Simulation summary

Calculations on tetragonal potassium hexabromostannate with PBE yield an average volume per atom of 35.5 Å³/atom.

Calculations on willemite-II silicon nitride with AM05 yield an average volume per atom of 9.7 Å³/atom. In the lab, Si3N4 (P63/m) shows a volume of 10.40 Å³/atom (295 K, diffraction).

With rSCAN, we obtain for bcc iron (Im-3m, No. 229) an average volume per atom of 11.7 Å³/atom. Measurements on it find a volume of 11.78 Å³/atom (298 K, diffraction).

With PET-OMat-S (machine-learned potential), we obtain for ordered Hf0.75Zr0.25C (R-3m, No. 166) (-0.75% [0001] uniaxial strain) an average volume per atom of 12.6 Å³/atom.

With PBEsol, we obtain for VTiZrN3 (P3m1, No. 156) an average volume per atom of 9.8 Å³/atom.

Calculations on ordered Mg0.4Zn0.6O (R3m, No. 160) with MACE-MPA-0 (machine-learned potential) yield an average volume per atom of 12.3 Å³/atom.

With PBE, we obtain for SnRh2 (Pnma, No. 62) an average volume per atom of 16.2 Å³/atom. Measurements on it find a volume of 15.94 Å³/atom (diffraction).

Calculations on Ni2AsBr (P-4m2) (+3.6% uniaxial strain along [100]) with WC yield an average volume per atom of 18.1 Å³/atom.